[r²SCAN] C8H4Br6 (C2/c): r2SCAN-calculated gap in the absence of spin-orbit effects = 3.23 eV
[r²SCAN] Na2InGaTe4 (I-4): r2SCAN-calculated gap in the absence of spin-orbit effects = 1.90 eV
[r²SCAN] CsK5F6 (C2/m): r2SCAN-calculated gap in the absence of spin-orbit effects = 6.62 eV
[r²SCAN] Ca2GeP2 (P21/c): r2SCAN-calculated gap in the absence of spin-orbit effects = 0.70 eV
[r²SCAN] La7Ta3W4O30 (P-1): r2SCAN-calculated gap in the absence of spin-orbit effects = 3.85 eV
[r²SCAN] Tl3Ag(SeO4)2 (P-3m1): r2SCAN-calculated gap in the absence of spin-orbit effects = 3.22 eV
[r²SCAN] Li6HfTi2N6 (P-3): r2SCAN-calculated gap in the absence of spin-orbit effects = 1.87 eV
[r²SCAN] LiV3O8 (P21/m): r2SCAN-calculated gap in the absence of spin-orbit effects = 1.89 eV
[r²SCAN] cubic Na3SbSe4: r2SCAN-calculated gap in the absence of spin-orbit effects = 1.38 eV
[r²SCAN] MgZnF4 (C2/m): r2SCAN-calculated gap in the absence of spin-orbit effects = 5.61 eV
[r²SCAN] cubic langbeinite Rb2Cd2(SO4)3: r2SCAN-calculated gap in the absence of spin-orbit effects = 4.76 eV
[r²SCAN] RbLiPbO3 (P21/m): r2SCAN-calculated gap in the absence of spin-orbit effects = 1.72 eV
[r²SCAN] CdZn3Te4 (P-43m): r2SCAN-calculated gap in the absence of spin-orbit effects = 1.60 eV
[r²SCAN] Mg(IO3)2·4H2O (P21/c): r2SCAN-calculated gap in the absence of spin-orbit effects = 4.68 eV
[r²SCAN] IrSiTe (P21/c): r2SCAN-calculated gap in the absence of spin-orbit effects = 1.13 eV
[r²SCAN] RaSr3F8 (Pm-3m): r2SCAN-calculated gap in the absence of spin-orbit effects = 6.75 eV
[r²SCAN] Sr3Al2(SeO3)6 (R-3c): r2SCAN-calculated gap in the absence of spin-orbit effects = 4.38 eV
[r²SCAN] RbMgRhCl6 (P312): r2SCAN-calculated gap in the absence of spin-orbit effects = 2.28 eV
[r²SCAN] Pb4SBr6 (Cm): r2SCAN-calculated gap in the absence of spin-orbit effects = 2.50 eV
[r²SCAN] Cs2CaCe2S6 (C2/m): r2SCAN-calculated gap in the absence of spin-orbit effects = 1.51 eV
[r²SCAN] ScIrF6 (R-3): r2SCAN-calculated gap in the absence of spin-orbit effects = 2.58 eV
[r²SCAN] TlHfSe2F (P21/m): r2SCAN-calculated gap in the absence of spin-orbit effects = 1.45 eV
[r²SCAN] Rb2LiCuCl4 (Fddd): r2SCAN-calculated gap in the absence of spin-orbit effects = 3.01 eV
[r²SCAN] CaYCuTeSe2 (Cmcm): r2SCAN-calculated gap in the absence of spin-orbit effects = 1.01 eV
[r²SCAN] GaP2O6F (C2/c): r2SCAN-calculated gap in the absence of spin-orbit effects = 5.64 eV
[r²SCAN] KNaTl2Cl4 (P2/m): r2SCAN-calculated gap in the absence of spin-orbit effects = 3.44 eV
[r²SCAN] AgInZrSe3 (P21/m): r2SCAN-calculated gap in the absence of spin-orbit effects = 0.49 eV
[r²SCAN] BaReH9 (Cmcm): r2SCAN-calculated gap in the absence of spin-orbit effects = 4.41 eV
[r²SCAN] C7H6CuN5 (P21): r2SCAN-calculated gap in the absence of spin-orbit effects = 1.95 eV
[r²SCAN] CsVO2(NO3)2 (P212121): r2SCAN-calculated gap in the absence of spin-orbit effects = 1.80 eV
[r²SCAN] 3R-AgScO2: r2SCAN-calculated gap in the absence of spin-orbit effects = 2.52 eV; vs experiment: optical gap 3.8 eV (powder, diffuse reflectance)
[r²SCAN] TlYP2Se6 (P21): r2SCAN-calculated gap in the absence of spin-orbit effects = 1.69 eV